Computed values

Ni3S (Cmcm), +4.5% biaxial strain in the (001) plane by r²SCAN+rVV10 → theoretical band-gap energy 0.00 eV
TiSnS4 (P-3m1, #164), (0001)-plane biaxial strain: +1.5% by TASK → theoretical band-gap energy 0.89 eV
Ba2TaNO3 (Cmcm, #63) by evGW0@PBEsol → theoretical band-gap energy 2.07 eV
Mg3ZnO4 (Pm-3m), +1% biaxial strain in the (001) plane by GGA-PBEsol → theoretical band-gap energy 2.07 eV
KNaSnPbBr6 (R3, #146) by B3PW91 → theoretical band-gap energy 3.40 eV
WAl5 (P6_322, #182) by WC → theoretical band-gap energy 0.00 eV
Al4NPAs2 (Pm, #6), at the lattice parameters of Ga4NPAs2 by LDA → theoretical band-gap energy 0.00 eV
AuNO2F6 (P2/m, #10) by PBEsol+D3(BJ) → theoretical band-gap energy 1.51 eV
NbAl7 (P2/m, #10) by GGA-PBEsol → theoretical band-gap energy 0.00 eV
NaYSe2 (P-3m1, #164) by DD-PBE0 → theoretical band-gap energy 2.82 eV
ZrSSe (P21/m) by DD-r²SCANH → theoretical band-gap energy 1.47 eV; vs experimental value: ZrSSe (alloy, P-3m1): band gap 1.32 eV (optical absorption)
SrAl2C2 (P-3m1) by HSE → theoretical band-gap energy 1.12 eV
Al3PSb2 (I-4m2), +1% biaxial strain in the (110) plane, other dimensions held by LMBJ → theoretical band-gap energy 1.40 eV
HfZrO4 (Pmmn, #59), shear strain of +0.75% between the [010] and [100] directions by HSEsol → theoretical band-gap energy 5.81 eV
Ti2Mo2S5Te3 (P3m1, #156), [1-100] axis strained uniaxially by +1.5% by HSE06+D3(BJ) → theoretical band-gap energy 0.00 eV
LiZnPSe4 (I-4, #82) by r²SCAN → theoretical band-gap energy 2.05 eV